When a neutral Ti vacancy in ordered Hf0.5Ti0.5N [P6_3/mmc] (32-atom cell, chemical potentials of the pure elements) is calculated with HSE06 hybrid DFT (remark: doubtful: it includes the strain energy of another functional's geometry), the E_form is 3.80 eV. We ran HSE06 hybrid DFT on K2BaCd2Te4 [P-1] and found that its computed widest gap in the density of states around EF is 2.025 eV and its computed E_LUMO − E_HOMO is 2.025 eV. When a Fe2CoNi3(100) slab [Cmmm] (5.2 Å thick layer) is calculated with r2SCAN meta-GGA, the work function is 4.60 eV. We ran r2SCAN meta-GGA on BaIrPtO6 [P312] and found that its E_f is -1.30 eV atom⁻¹. We ran PBEsol+DMFT on a substitutional Cr impurity at the Mg site in MgAl2O4 [I4_1/amd] (1 in every 4 substituted) and found that its largest long-lived d-shell local moment in the paramagnetic state is 3.857 Bohr magnetons and its max. instantaneous d moment is 3.896 Bohr magnetons. We ran HSEsol on the (100) surface of InAl4PSb4 [I-4] (14.4 Å film) and found that its computed energy gap is 0.89 eV. We ran HSE06 hybrid DFT on Cu substituting for Be (site 2 of 2) in Be2SnSiAs4 [I-4] (1 in 10) and found that its computed widest gap in the density of states around EF is 1.228 eV and its computed E_LUMO − E_HOMO is 0.000 eV. We ran r2SCAN meta-GGA on SrPtH4 [Immm] and found that its hole conductivity effective mass (directional harmonic mean) is 0.488 m₀. We ran BLYP on an ordered CoGe0.2Si0.8(110) slab [P4/m] (18.1 Å thick layer) and found that its density of electronic states g(E) within roughly 0.2 eV on either side of the Fermi level is 0.488 states/eV per atom. We ran rev-vdW-DF2 on a substitutional Ca impurity at the Sr site (9-fold site) in Sr3Cu2O7 [I4/mmm] (1 in every 12 substituted) (remark: doubtful: it includes the strain energy of another functional's geometry) and found that its substitution energy is 0.09 eV. When Nb2RhAl3 [P6_3/mmc] is calculated with r2SCAN meta-GGA, the E_f is -0.68 eV atom⁻¹. When Mg2AuGaSe4 [I-42m] is calculated with PET-OMat-S (machine-learned potential), the bulk modulus K is 50 GPa. We ran DFT (PBEsol) on Pb substituting for Au in Au3Cu [Pm-3m] (1 in 24) and found that its density of electronic states g(E) within roughly 0.4 eV on either side of the Fermi level is 0.313 states/eV per atom. When Mo substituting for Ge in Fe2CoGe [F-43m] (12.5% Mo) is calculated with WC, the density of electronic states g(E) within roughly 0.4 eV on either side of the Fermi level is 0.650 states/eV per atom, the spin polarization near the Fermi level is -7.91 %, the total spin magnetic moment of the cell is 42.05 Bohr magnetons and the maximum spin magnetic moment on a single atom is 2.812 Bohr magnetons. We ran HISS on a substitutional As impurity at the Sc site in monoclinic wolframite ScNbO4 (1 in every 4 substituted) and found that its computed widest gap in the density of states around EF is 4.101 eV and its computed E_LUMO − E_HOMO is 4.101 eV. Experimentally, undoped ScNbO4 (monoclinic wolframite-type, P2/c) has a band gap of 4.8 eV (powder, UV-vis diffuse reflectance). We ran DFT (PBEsol) on TaNi7 [Fm-3m] (remark: doubtful: the run may have ended in a false, metastable or unconverged electronic or spin state) and found that its maximum spin magnetic moment on a single atom is 0.279 Bohr magnetons. We ran r2SCAN meta-GGA on a Rh2Pt(0001) slab [P-3m1] (19.9 Å thick layer) and found that its density of electronic states g(E) within roughly 0.2 eV on either side of the Fermi level is 1.614 states/eV per atom. When the (001) surface of TiPd2 [I4/mmm] (12.9 Å film) is calculated with r2SCAN+SOC, the surface energy per unit area is 1.80 J/m2. We ran r2SCAN meta-GGA on a Ta6Nb(100) slab [C2/m] (10.3 Å thick layer) and found that its work function is 4.13 eV. When a substitutional F impurity at the O site (site 4 of 8) in TiV2NbO8 [Pm] (1 in every 16 substituted) is calculated with HISS, the total spin magnetic moment of the cell is 6.998 Bohr magnetons and the maximum spin magnetic moment on a single atom is 1.472 Bohr magnetons. We ran MACE-MPA-0 (machine-learned potential) on Ta2Co6B [Fm-3m] and found that its lowest Γ-point phonon frequency excluding acoustic modes (imaginary reported as negative) is 80.62 cm⁻¹. We ran HSE06+BSE on a Sr2MgS3(10-10) slab [P-3m1] (3.5 Å thick layer) and found that its binding energy of the lowest zero-momentum exciton is 1.373 eV and its lowest bright exciton energy is 0.803 eV. We ran HSE06 hybrid DFT on a substitutional Al impurity at the As site in SrIr2As2 [I4/mmm] (1 in every 10 substituted) and found that its density of electronic states g(E) within roughly 0.4 eV on either side of the Fermi level is 0.307 states/eV per atom. We ran DFT-LDA on a film, in (110) orientation, of ordered CaSnAs0.5P0.5 (≈12-Å-thick layer) and found that its work function is 4.11 eV.